Simulation summary

NbVW2 in P2/m, no. 10 by optB86b-vdW => D(E) averaged from about 0.2 eV below to about 0.2 eV above EF 0.771 states/eV per atom
Ti2CS2 in I4/mmm, no. 139 by rVV10 => average volume per atom 17.9 A^3/atom
GeSi3 in P-4m2, no. 115, -1.5% biaxial strain parallel to (100) by DFT (PBEsol) (remark: without LO-TO splitting) => highest Γ-point phonon frequency 502 cm-1 [observed: Si0.75Ge0.25 (diamond-type random alloy, Fd-3m): highest zone-centre phonon 502 cm⁻¹ (film, 300 K, Raman scattering)]
Si2GeO6 in C222, no. 21, uniaxial strain ε = -1% along [100] by rigid-ion Morse (force field) => average volume per atom 14.8 A^3/atom
CaAl2Si2-type BaMg2As2 in P-3m1, no. 164 by HSE06@PBE => calculated energy band gap 1.70 eV
SrCa3Si8 in C222, no. 21, uniaxial strain ε = -1.2% along [010] by DFT (r2SCAN) => unit cell dimension a 6.139 angstrom, b 13.40 angstrom, c 6.149 angstrom, theoretical density 2.841 g/cm³, avg. NN distance rNN 2.562 angstrom, smallest first-neighbour distance of strontium 3.133 angstrom
Cd3ZnSe4 in P2_1, no. 4, uniaxial strain ε = +1.5% along [001] by Stillinger-Weber (force field) => average volume per atom 26.6 A^3/atom
Ru4IrNi3 in Fmm2, no. 42 by PET-OMat-S (machine-learned potential) => E_f 0.11 eV atom⁻¹
Hf2ZrTiO8 in P2, no. 3, (001) in-plane biaxial strain of +2%, no out-of-plane cell relaxation by DFT (PBEsol) => avg. NN distance rNN 2.032 angstrom, smallest first-neighbour distance of titanium 1.996 angstrom, largest Ti–ligand distance in the first coordination shell 2.023 angstrom
Ge2BiSbTe5 in Cm, no. 8, (010) in-plane biaxial strain of +3%, no out-of-plane cell relaxation by DFT (PBE) => calculated direct band gap 0.384 eV
EuCu5In in R-3m, no. 166 by PBE+U => average volume per atom 16.7 A^3/atom [observed: volume 16.35 Å³/atom (293 K, diffraction)]
PtCu2 in C2/m, no. 12, +3% biaxial strain parallel to (001) by DFT (LDA) => average volume per atom 12.7 A^3/atom
TlAlSSe in R3m, +1.5% biaxial strain in the (0001) plane by DFT (r2SCAN) => average volume per atom 22.8 A^3/atom
BaSrZr2O6 in Fm-3m, no. 225 by DFT (PBEsol) => calculated direct band gap 3.214 eV
HfZrTiN3 in Imm2, no. 44, (001) in-plane biaxial strain of -3%, no out-of-plane cell relaxation by DFT (PBE) => D(E) averaged from about 0.2 eV below to about 0.2 eV above EF 0.368 states/eV per atom, elastic strain energy 42.87 meV per atom, average in-plane stress (tensile positive) -21.66 GPa
LaScRu2O6 in R3 by DFT (PBE) => E_f -2.09 eV atom⁻¹
Ga2CO in P3m1, at 2.5 GPa by PET-MAD-S 1.6 (machine-learned potential) => average volume per atom 12.1 A^3/atom
BTO (BaTiO3) in C222_1, no. 20, +1.6% biaxial strain parallel to (001) by DFT (PBEsol) => average volume per atom 13.4 A^3/atom [observed: unstrained BaTiO3 (R3m): volume 12.83 Å³/atom (diffraction)]
MgNiO2 in R-3m, no. 166 by DFT (r2SCAN) => largest single-site spin moment (m_max) 1.642 Bohr magnetons
cubic SrTiO3 in Pm-3m by DFT (PBEsol) => calculated energy band gap 1.85 eV [observed: band gap 3.2 eV (cubic perovskite)]
TlGaPAs in Pmm2, no. 25, uniaxial strain ε = +2% along [001] by DFT (LDA) => elastic strain energy 1.898 meV per atom, uniaxial stress σ (positive in tension) 1.290 GPa
LiMnF3 in R-3, no. 148 by DFT (r2SCAN) => average volume per atom 10.9 A^3/atom
AlB2P3 in P3m1, no. 156 by DFT (PBE) => E_f -0.24 eV atom⁻¹
BiIn2SbTe6, sheet, +2% uniaxial strain along a shortest lattice vector, other dimensions held by SCAN (remark: doubtful: the gap is so narrow that the bands may be crossed or inverted) => calculated energy band gap 0.09 eV